{"compound": "A-type La2O3", "method": "GW (G₀W₀@PBE)", "calculated energy gap [eV]": 5.66, "measured": "band gap = 6.0 eV"}
{"compound": "B20 RuSi", "method": "DFT (PBEsol)", "calculated energy gap [eV]": 0.22, "measured": "band gap = 0.31 eV (activated resistivity)"}
{"compound": "YSc4N5", "space_group": "Immm", "system": "+1.6% biaxial strain in the (001) plane, other dimensions held", "method": "DFT (r2SCAN)", "calculated energy gap [eV]": 0.40}
{"compound": "ordered LiBiSe1.5S0.5", "space_group": "Imm2", "method": "DFT (PBE)", "calculated energy gap [eV]": 0.52}